Computed values

In the lab, MoSi2 (I4/mmm) shows a volume of 13.42 Å³/atom (diffraction) and a formation enthalpy of -132 kJ/mol (298 K, Knudsen effusion). We ran RPBE on alpha-MoSi2 (I4/mmm) (compare: mixture) and found that its RPBE equilibrium volume is 13.75 Å³/atom and its RPBE enthalpy of formation ΔH_f at 0 K is -0.462 eV atom⁻¹.

We ran r2SCAN+rVV10 on In4PSb3 (Pmm2) and found that its rigidity modulus is 24 GPa and its tensile modulus is 63 GPa.

When Ba3CaSe4 (P-3m1) is calculated with r²SCAN, the ρ is 4.65 g/cc, the energy relative to the most stable decomposition products is 94 meV/atom and the E_coh is 4.57 eV atom⁻¹.

We ran r²SCAN on LaAu2InSi (I4mm) and found that its magnetization M is 0.00 μB/atom.